DFT results

Task: estimate the HSE06 result for Ti5Mo4 (P-3m1) (-2.4% biaxial strain in the (10-10) plane).
Answer: average volume per atom 15.6 Å3/atom

Task: estimate the HSE06 result for trilithium vanadate (I-42m).
Answer: calculated direct gap Eg,dir 5.760 eV
When Li3VO4 (Pmn21) is measured, the optical gap is 3.87 eV (single crystal, UV-visible transmission edge).